Within SG4, MgBe2SeS2 (Cc, no. 9) (-2.4% [001] uniaxial strain) is found to have a V/N of 17.3 Å^3/atom.
Within vdW-DF2, Hf2PtPd (Amm2, no. 38) is found to have a V/N of 20.1 Å^3/atom.
Within AM05, Co2RuAl3 (P4/mmm, no. 123) is found to have a V/N of 11.9 Å^3/atom.
Within PBEsol, Ca3S2Te (P-3m1, no. 164) is found to have a V/N of 25.0 Å^3/atom.
alpha-Li3BN2 (15 GPa) was studied in HSE06, where its V/N equals 7.9 Å^3/atom. In the lab, Li3BN2 (P42/mnm) at ambient pressure shows a volume of 9.45 Å³/atom (diffraction).
Within vdW-DF2, In4BAs2PSb2 (Cm, no. 8) is found to have a V/N of 30.2 Å^3/atom.
Within HSE06, Lu3CuO6 (P-1, no. 2) (+2% [100] uniaxial strain) is found to have a V/N of 12.4 Å^3/atom.
MgPd5 (Cmmm) (+1.2% biaxial strain in the (001) plane) was studied in r²SCAN+SOC, where its V/N equals 15.2 Å^3/atom.